When a free-standing 2D crystal of β-GaS (2-layer slab) is calculated with PBE, the theoretical band gap is 2.10 eV. As measured, GaS (hexagonal layered, P63/mmc) has an optical gap of 3.02 eV (few layers, film, 2 layers, UV-visible absorption spectroscopy).